Simulation summary

crystal	symmetry	case	theory	result	observed
ilmenite TiSnO₃	-	-	r2SCAN meta-GGA	magnetization M 0.00 Bohr magnetons per atom	-
Ti7WAl24	P4/mmm	-	r2SCAN meta-GGA	atomic volume 15.5 Å^3/atom	-
W₃Ge₄(114) surface	I4/mmm, no. 139	-	r2SCAN meta-GGA	E_surf 1.75 J m⁻²	-
Hf₅NiSb₃(10-10) surface	P6₃/mcm, no. 193	spin-unpolarized	r2SCAN+rVV10	workfunction 4.23 eV	-
Sc₂SnO₅	C2/c, no. 15	-	HSE06 hybrid DFT	calculated minimum vertical gap between the valence and conduction bands 5.12 eV; calculated fundamental gap including spin–orbit effects 5.12 eV; volumetric mass density 4.51 g/cm³; energy above the lowest-energy combination of other phases 26 meV per atom	-
TiSiO₄ (titanium orthosilicate)	Cmmm, no. 65	-	HSE06 hybrid DFT	calculated minimum vertical gap between the valence and conduction bands 2.76 eV; volumetric mass density 4.29 g/cm³; energy above the lowest-energy combination of other phases 169 meV per atom	-
K2BaMg(PO4)2	P-3m1	(0001) surface	r2SCAN meta-GGA	E_surf 0.75 J m⁻²	-
Mg2MoO4	P4122	-	r2SCAN+U	calculated band-gap energy 1.75 eV	-
Cu(SCN)₂ (cupric thiocyanate)	P-1, no. 2	-	r2SCAN+rVV10	atomic volume 16.7 Å^3/atom	volume = 17.25 Å³/atom (300 K, diffraction)
orthorhombic distrontium silicide	Pnma, no. 62	-	DD-r2SCANH with spin-orbit coupling	calculated band-gap energy 0.91 eV	-
Co₂Ni₃	I4/mmm, no. 139	-	r2SCAN meta-GGA	average formation energy E_f for a vacancy set 1.73 eV	-
YAgSn	P-62m, no. 189	-	r2SCAN meta-GGA	atomic volume 23.6 Å^3/atom	-
Nb5AlSn2	I4/mcm	-	r2SCAN meta-GGA	shear modulus G 82 GPa; elastic modulus (E) 211 GPa	-
CuHg₂InS₄	Pmn2₁, no. 31	-	HSE06 hybrid DFT	K_HSE06 62 GPa; shear modulus (HSE06) 22 GPa; modulus of elasticity (HSE06) 59 GPa	-
Hf3SnO8	P-1	-	r2SCAN meta-GGA	incompressibility 201 GPa	-
AlTi₁₅N₁₆	Im-3m, no. 229	-	r2SCAN meta-GGA	formation energy from the elements -1.89 eV per atom	-